Calculated properties

When TaZrCSi (space group P4/mmm, No. 123) is calculated with PBE, the computed band gap is 0.00 eV.
When ordered Mg₀.₅Hg₀.₅S (space group R3m, No. 160) (+1.5% biaxial strain in the (0001) plane) is calculated with vdW-DF-cx, the ΔE vs. the undeformed cell is 3.109 meV per atom and the half-trace of the in-plane stress tensor (compression negative) is 1.354 GPa.
When GaB₃N₂P₂ (space group P6̄m2, No. 187) (on the lattice of AlB3N2P2) is calculated with HSE03, the computed band gap is 0.94 eV.
When alpha-AlLiO₂ (+2% biaxial strain in the (0001) plane) is calculated with GW (G0W0@PBE), the computed band gap is 8.27 eV.
When a nanosheet of AsSbSeTe₂ is calculated with optB88-vdW, the computed smallest direct gap is 0.929 eV.
We ran PBEsol on PdPtCoFe₉ (space group Pm, No. 6) (+1.6% uniaxial strain along [001], other dimensions held) and found that its net magnetization is 2.22 μB per atom.
When Li6NBr3 (Fm-3m) at ambient pressure is measured, the volume is 17.59 Å³/atom (diffraction). We ran PBEsol on Li₆NBr₃ (space group Fm3̄m, No. 225) (at 8 GPa) and found that its volume is 14.5 Å3/atom.
When ordered Zr₀.₅Ti₀.₅S₂ (space group I4̄m2, No. 119) is calculated with PBEsol, the unit-cell parameter a is 4.932 Å, the c-axis lattice parameter is 10.40 Å, the calculated density is 3.510 g/cc, the mean nearest-neighbour distance is 2.425 Å, the shortest bond length from Zr to its first coordination sphere is 2.476 Å and the longest Zr–X distance (X = first-shell neighbor) is 2.522 Å.